Bi<sub>2</sub>GeTe<sub>4</sub> (R-3m), -1% biaxial strain parallel to (10-10) | r2SCAN+rVV10 | calculated electronic band gap: 0.72 eV [experiment: unstrained Bi2GeTe4 (R-3m): band gap 0.23 eV]
Ba2Ca2SbBiS (I4mm) | SOGGA | calculated electronic band gap: 0.38 eV
CsPbCO<sub>3</sub>H (P-6m2) | HSE06@PBE | calculated electronic band gap: 1.81 eV
O<sub>7</sub>PbTi<sub>3</sub> (P2<sub>1</sub>/m), -3% axial strain along [100] at fixed cross-section | DFT-HSE06 | calculated electronic band gap: 3.25 eV
Cr2OSBr2 (Pmmn) | GW (G0W0@r2SCAN) | calculated electronic band gap: 2.11 eV
In<sub>3</sub>MgRh (Pm-3m) | DFT-HSE06 | calculated electronic band gap: 0.00 eV
Au<sub>5</sub>Nb (Cmmm), -1% biaxial strain parallel to (001) | DFT (LDA) | calculated electronic band gap: 0.00 eV
Al<sub>2</sub>CuNi<sub>5</sub> (I4/mmm) | HSEsol | calculated electronic band gap: 0.00 eV
PbCdSe2 (P3m1), at 4 GPa | TM | calculated electronic band gap: 0.83 eV
Hg<sub>3</sub>Ta (P-6m2) | DFT-r2SCAN | calculated electronic band gap: 0.00 eV
O<sub>4</sub>SeTe (P-1) | B1WC | calculated electronic band gap: 3.80 eV
KLa<sub>2</sub>NbO<sub>6</sub> (R3) | WC | calculated electronic band gap: 3.69 eV
CuGaPtZn (F-43m) | DFT-HSE06 | calculated electronic band gap: 0.00 eV
ZrCoGa5 (P4/mmm), on the lattice of LuCoGa5 | DFT (LDA) | calculated electronic band gap: 0.00 eV
Pb<sub>6</sub>STe<sub>6</sub>Zn (R3m) | DFT-r2SCAN | calculated electronic band gap: 0.53 eV
Sb<sub>4</sub>Te<sub>3</sub> (R-3m), -2.25% biaxial strain parallel to (0001) | rev-vdW-DF2 | calculated electronic band gap: 0.00 eV
zinc-blende manganese(II) telluride, +1.5% biaxial strain parallel to (111) | DFT-PBEsol | calculated electronic band gap: 0.00 eV [experiment: MnTe (zincblende, F-43m): band gap 3.18 eV (film, 10 K)]
Al<sub>3</sub>As<sub>2</sub>Ga<sub>5</sub>Sb<sub>6</sub> (Cm) | DFT-r2SCAN | calculated electronic band gap: 0.83 eV
Ga<sub>2</sub>InN<sub>2</sub>Sb (P3m1) | DFT-HSE06 | calculated electronic band gap: 0.00 eV
CuLiS (Pnma) | DFT-HSE06 | calculated electronic band gap: 1.91 eV [experiment: CuLiS (phase not stated): optical gap 2.5 eV (assuming forbidden direct transition, sputtered film, optical transmission and reflection)]
IrO<sub>6</sub>Sr<sub>3</sub> (Fm-3m), keeping the Ba<sub>3</sub>IrO<sub>6</sub> lattice | DFT-HSE06 | calculated electronic band gap: 1.52 eV
NNbO<sub>2</sub>Pb (P4/mmm), under an applied pressure of 6 GPa | DFT-HSE06 | calculated electronic band gap: 0.50 eV
BaO<sub>6</sub>RhS (P312) | DFT-PBEsol | calculated electronic band gap: 0.00 eV
F<sub>6</sub>GaSc (R-3) | DD-r2SCANH | calculated electronic band gap: 12.73 eV
C<sub>2</sub>HgN<sub>2</sub>Se<sub>2</sub> (P2<sub>1</sub>/c) | TASK | calculated electronic band gap: 2.82 eV
Mo<sub>4</sub>SeTe<sub>7</sub> (Cm), -2.4% biaxial strain parallel to (100) | DFT-r2SCAN | calculated electronic band gap: 0.85 eV
Sr2ZnO2Cl2 (C2/m) | HLE17 | calculated electronic band gap: 4.90 eV [experiment: Sr2ZnO2Cl2 (I4/mmm): band gap 3.66 eV (powder, 295 K, diffuse reflectance)]
Al<sub>2</sub>InN<sub>4</sub>Y (P3m1) | DFT (LDA) | calculated electronic band gap: 1.34 eV
dimolybdenum carbide (P-31m) | LDA (VWN) | calculated electronic band gap: 0.00 eV [experiment: Mo2C (phase not stated): band gap 0 eV (a metal, no gap)]
sulphur (C2/m), under an applied pressure of 4 GPa | GW (G0W0@HSE06) | calculated electronic band gap: 0.85 eV [experiment: S (Fddd) at ambient pressure: band gap 2.6 eV (300 K)]
wurtzite cadmium telluride | mTASK | calculated electronic band gap: 2.07 eV [experiment: CdTe (P63mc): band gap 1.47 eV (film, UV-Vis absorption)]
Au<sub>2</sub>CdSe<sub>4</sub>Si (I-42m) | DFT-PBEsol | calculated electronic band gap: 0.00 eV